Calculated properties

crystal	symmetry	method	volume [Å³/atom]	experiment
γ-zirconium monohydride	P4_2/mmc	r2SCAN meta-GGA	13	volume = 13.01 Å³/atom (diffraction)
PbCl2	Fm-3m	optB88-vdW	29	PbCl2 (Pnma): volume = 25.91 Å³/atom (diffraction)
B1 tantalum monocarbide	-	DFT (PBEsol)	11	volume = 11.04 Å³/atom (diffraction)
NbP2	C2/m	DFT (PBE)	16	-